compound & space group & expt. & method & remark & result \\
\hline
tetragonal Pd₂CuZn₅ & I4/mmm, tetragonal & - & DFT-r2SCAN & - & ρ 9.220 g/cm³; ⟨dNN⟩ 2.656 Å; a-axis lattice constant 5.456 Å; unit-cell edge length c 7.300 Å; avg. NN distance at the Pd site (12 neighbors) 2.680 Å \\
rhombohedral YCuSeTe & R3̄m, rhombohedral & - & DFT-PBEsol & - & ρ 5.619 g/cm³; ⟨dNN⟩ 2.651 Å; a-axis lattice constant 4.300 Å; unit-cell edge length c 39.75 Å; avg. NN distance at the Y site (10 neighbors) 3.110 Å \\
orthorhombic EuMg₂Au & Cmcm, orthorhombic & - & DFT-PBEsol & - & ρ 6.934 g/cm³; ⟨dNN⟩ 2.885 Å; a-axis lattice constant 4.346 Å; lattice parameter b 10.61 Å; unit-cell edge length c 8.262 Å; avg. NN distance at the Eu site (13 neighbors) 3.394 Å \\
orthorhombic TiMoRuPt & Ama2, orthorhombic & - & DFT-r2SCAN & - & ρ 12.12 g/cm³; ⟨dNN⟩ 2.513 Å; a-axis lattice constant 4.933 Å; lattice parameter b 7.029 Å; unit-cell edge length c 6.953 Å; avg. NN distance at the Ti site (14 neighbors) 2.869 Å \\
rhombohedral Ag₂Si & R3̄m, rhombohedral & - & DFT-r2SCAN & - & ρ 7.774 g/cm³; ⟨dNN⟩ 2.544 Å; a-axis lattice constant 4.466 Å; unit-cell edge length c 18.09 Å; d_avg (Ag site to first-shell neighbours) 2.939 Å \\
rhombohedral Cs₄ZnP₂ & R3̄m, rhombohedral & - & DFT-HSE06 & - & ρ 3.578 g/cm³; ⟨dNN⟩ 3.017 Å; a-axis lattice constant 6.199 Å; unit-cell edge length c 27.57 Å; mean nearest-neighbour distance of P 2.218 Å \\
rhombohedral GaTe & R3m, rhombohedral & GaTe (monoclinic, C2/m): density = 5.44 g/cm³ & r2SCAN+D3(BJ) & - & ρ 5.402 g/cm³; ⟨dNN⟩ 2.545 Å; a-axis lattice constant 4.070 Å; unit-cell edge length c 25.37 Å; avg. NN distance at the Te site (3 neighbors) 2.665 Å \\
rhombohedral BaRhZn₂ & R3̄m, rhombohedral & - & DFT-r2SCAN & - & ρ 6.561 g/cm³; ⟨dNN⟩ 2.737 Å; a-axis lattice constant 4.351 Å; unit-cell edge length c 17.18 Å; avg. NN distance at the Rh site (6 neighbors) 2.549 Å \\
tetragonal Sb₃O₄I & P4/mmm, tetragonal & - & DFT-r2SCAN & - & ρ 6.493 g/cm³; ⟨dNN⟩ 2.381 Å; a-axis lattice constant 3.853 Å; unit-cell edge length c 9.582 Å; d_avg (Sb site to first-shell neighbours) 2.297 Å \\
Zn2SnPbSb4 & I-4 & - & DFT-r2SCAN & - & ρ 6.070 g/cm³; ⟨dNN⟩ 2.702 Å; a-axis lattice constant 6.350 Å; unit-cell edge length c 12.81 Å; average distance between Sn and its 4 nearest neighbours 2.840 Å; average distance between Pb and its 4 nearest neighbours 2.916 Å \\
orthorhombic Hf₂Ti₂N₄SO & Amm2, orthorhombic & - & DFT-HSE06 & - & ρ 5.486 g/cm³; ⟨dNN⟩ 2.002 Å; a-axis lattice constant 5.477 Å; lattice parameter b 5.484 Å; unit-cell edge length c 11.22 Å; average distance between O and its 2 nearest neighbours 1.948 Å \\
tetragonal LaRh₂B₂O & I4/mmm, tetragonal & - & DFT-r2SCAN & - & ρ 8.348 g/cm³; ⟨dNN⟩ 1.952 Å; a-axis lattice constant 3.885 Å; unit-cell edge length c 10.07 Å; avg. NN distance at the O site (2 neighbors) 1.538 Å \\
hexagonal Ti₄GaPb & P6̄m2, hexagonal & - & DFT-r2SCAN & - & ρ 7.397 g/cm³; ⟨dNN⟩ 2.693 Å; a-axis lattice constant 4.661 Å; unit-cell edge length c 5.589 Å; avg. NN distance at the Pb site (11 neighbors) 2.908 Å \\
rhombohedral Cd₅SSe₂Te₂ & R3m, rhombohedral & - & DFT-r2SCAN & - & ρ 6.855 g/cm³; ⟨dNN⟩ 2.875 Å; a-axis lattice constant 4.089 Å; unit-cell edge length c 50.55 Å; d_avg (Cd site to first-shell neighbours) 2.908 Å \\
rhombohedral BaCaPtGa & R3m, rhombohedral & - & DFT-r2SCAN & - & ρ 5.485 g/cm³; ⟨dNN⟩ 2.891 Å; a-axis lattice constant 4.447 Å; unit-cell edge length c 23.45 Å; avg. NN distance at the Pt site (3 neighbors) 2.568 Å \\
tetragonal K₂RbOBr & P4/mmm, tetragonal & - & DFT-PBEsol & - & ρ 2.940 g/cm³; ⟨dNN⟩ 2.831 Å; a-axis lattice constant 5.173 Å; unit-cell edge length c 5.478 Å; avg. NN distance at the Rb site (2 neighbors) 2.739 Å \\
tetragonal SrPd₂Si₂ & I4/mmm, tetragonal & a = 4.31 Å & DFT-r2SCAN & - & ρ 6.395 g/cm³; ⟨dNN⟩ 2.643 Å; a-axis lattice constant 4.308 Å; unit-cell edge length c 9.979 Å; avg. NN distance at the Pd site (4 neighbors) 2.479 Å \\
trigonal Ag₂SnF₆ & P3̄1m, trigonal & - & DFT-r2SCAN & - & ρ 5.391 g/cm³; ⟨dNN⟩ 2.083 Å; a-axis lattice constant 5.574 Å; unit-cell edge length c 5.132 Å; avg. NN distance at the Ag site (6 neighbors) 2.447 Å \\
Hf2Zr2VMoNi2 & I4mm & - & DFT-r2SCAN & - & ρ 9.632 g/cm³; ⟨dNN⟩ 2.790 Å; a-axis lattice constant 4.656 Å; unit-cell edge length c 12.78 Å; average distance between Mo and its 14 nearest neighbours 3.031 Å; average distance between V and its 14 nearest neighbours 3.016 Å \\
trigonal Cs₄SnPb₃Sb₄ & P3m1, trigonal & - & DFT-HSE06 & - & ρ 5.664 g/cm³; ⟨dNN⟩ 3.237 Å; a-axis lattice constant 9.253 Å; unit-cell edge length c 6.955 Å; average distance between Sn and its 3 nearest neighbours 2.947 Å; average distance between Pb and its 3 nearest neighbours 3.020 Å \\
hexagonal La₂ScAlO₆ & P6̄m2, hexagonal & - & DFT-r2SCAN & - & ρ 4.198 g/cm³; ⟨dNN⟩ 2.136 Å; a-axis lattice constant 5.892 Å; unit-cell edge length c 5.865 Å; avg. NN distance at the Al site (6 neighbors) 2.060 Å \\
orthorhombic In₂Al₂GaP₄As & Imm2, orthorhombic & - & DFT-r2SCAN & - & ρ 4.010 g/cm³; ⟨dNN⟩ 2.412 Å; a-axis lattice constant 4.013 Å; lattice parameter b 20.02 Å; unit-cell edge length c 5.692 Å; average distance between Al and its 4 nearest neighbours 2.391 Å \\
Ti3RuAl2 & P4/mmm & - & DFT-PBEsol & - & ρ 5.363 g/cm³; ⟨dNN⟩ 2.699 Å; a-axis lattice constant 2.975 Å; unit-cell edge length c 10.45 Å; avg. NN distance at the Ru site (12 neighbors) 2.725 Å \\
BaTiAsPS8 & P3 & - & DFT-HSE06 & - & ρ 3.314 g/cm³; ⟨dNN⟩ 2.243 Å; a-axis lattice constant 6.008 Å; unit-cell edge length c 8.776 Å; average distance between P and its 4 nearest neighbours 2.053 Å; average distance between As and its 4 nearest neighbours 2.176 Å \\
orthorhombic BiSb₃S₄O₄ & Amm2, orthorhombic & - & DFT-r2SCAN & - & ρ 5.937 g/cm³; ⟨dNN⟩ 2.185 Å; a-axis lattice constant 5.442 Å; lattice parameter b 5.444 Å; unit-cell edge length c 14.47 Å; average distance between Bi and its 4 nearest neighbours 2.417 Å \\
Nb3Bi & Pm-3n & a = 5.32 Å (A15) & DFT-r2SCAN & - & ρ 10.55 g/cm³; ⟨dNN⟩ 2.756 Å; a-axis lattice constant 5.354 Å; average distance between Bi and its 12 nearest neighbours 2.993 Å \\
tetragonal MgCu₂VTe₄ & I4̄2m, tetragonal & - & DFT-r2SCAN & - & ρ 5.219 g/cm³; ⟨dNN⟩ 2.616 Å; a-axis lattice constant 6.134 Å; unit-cell edge length c 12.05 Å; avg. NN distance at the V site (4 neighbors) 2.605 Å \\
monoclinic ZrS₂ & P2₁/c, monoclinic & ZrS2 (P-3m1): density = 3.82 g/cm³ (pycnometry) & DFT-r2SCAN & - & ρ 4.151 g/cm³; ⟨dNN⟩ 2.547 Å; a-axis lattice constant 6.163 Å; lattice parameter b 6.409 Å; unit-cell edge length c 6.386 Å; cell angle beta (conventional cell) 99.74 deg \\
Li3Co4Ni2Ge3 & Imm2 & - & DFT-r2SCAN & - & ρ 7.632 g/cm³; ⟨dNN⟩ 2.391 Å; a-axis lattice constant 3.927 Å; lattice parameter b 11.78 Å; unit-cell edge length c 5.568 Å; average distance between Co and its 8 nearest neighbours 2.403 Å \\
orthorhombic FeNbO₄ & Cmmm, orthorhombic & - & DFT-r2SCAN & not the ground state & ρ 5.295 g/cm³; ⟨dNN⟩ 1.984 Å; a-axis lattice constant 6.534 Å; lattice parameter b 6.693 Å; unit-cell edge length c 3.051 Å; avg. NN distance at the Fe site (6 neighbors) 2.021 Å \\
orthorhombic CsHO & Cmc2₁, orthorhombic & - & DFT-r2SCAN & - & ρ 4.474 g/cm³; ⟨dNN⟩ 1.642 Å; average distance between Cs and its 9 nearest neighbours 3.075 Å \\
monoclinic Lu₂Zr₂O₇ & C2/m, monoclinic & - & DFT-r2SCAN & - & ρ 6.171 g/cm³; ⟨dNN⟩ 2.015 Å; a-axis lattice constant 6.856 Å; unit-cell edge length c 5.538 Å; cell angle beta (conventional cell) 100.0 deg; avg. NN distance at the Lu site (6 neighbors) 2.247 Å \\